{"formula": "SnHfO4", "sg": "Cmmm, No. 65", "case": "on the lattice of SnGeO4", "xc": "PBE", "lowest optical phonon at the zone centre (negative if imaginary) [cm⁻¹]": -127.3}
{"formula": "L10 PtZn", "case": "-0.5% biaxial strain in the (001) plane", "xc": "SevenNet-l3i5 (machine-learned potential)", "lowest optical phonon at the zone centre (negative if imaginary) [cm⁻¹]": 135.9}
{"formula": "Nb4GeC3", "sg": "P-43m", "xc": "PET-OMat-S (machine-learned potential)", "lowest optical phonon at the zone centre (negative if imaginary) [cm⁻¹]": 74.76}
{"formula": "ordered Hf0.75Zr0.25O2", "sg": "Pmm2, No. 25", "case": "at 6 GPa", "xc": "MACE-MPA-0+D3(BJ) (machine-learned potential)", "lowest optical phonon at the zone centre (negative if imaginary) [cm⁻¹]": 87.82}
{"formula": "TiTaRu2", "sg": "P4/mmm, No. 123", "case": "+1% uniaxial strain along [001]", "xc": "PET-OMat-S (machine-learned potential)", "lowest optical phonon at the zone centre (negative if imaginary) [cm⁻¹]": 124.5}
{"formula": "Cu3TaS4", "sg": "P-43m, No. 215", "case": "on the lattice of Cu3TaSe4", "xc": "PBE", "lowest optical phonon at the zone centre (negative if imaginary) [cm⁻¹]": 73.40, "mean electronic relative permittivity": 5.485, "long-wavelength refractive index (mean over directions)": 2.342, "birefringence (extraordinary less ordinary index)": 0.000, "lab value": "Cu3TaS4 (P-43m): refractive index 2.45 (film, at 477 nm, optical interference fringes)"}
{"formula": "SnS2", "sg": "I-42d, No. 122", "case": "+2.4% biaxial strain in the (001) plane, other dimensions held", "xc": "PBE", "lowest optical phonon at the zone centre (negative if imaginary) [cm⁻¹]": 62.85, "mean electronic relative permittivity": 5.018, "lab value": "unstrained SnS2 (P-3m1): electronic permittivity 7.6 (in the basal plane, infrared reflectivity)"}
{"formula": "Ni3Zn3In2", "sg": "Pmm2, No. 25", "xc": "MACE-MPA-0 (machine-learned potential)", "lowest optical phonon at the zone centre (negative if imaginary) [cm⁻¹]": 70.32}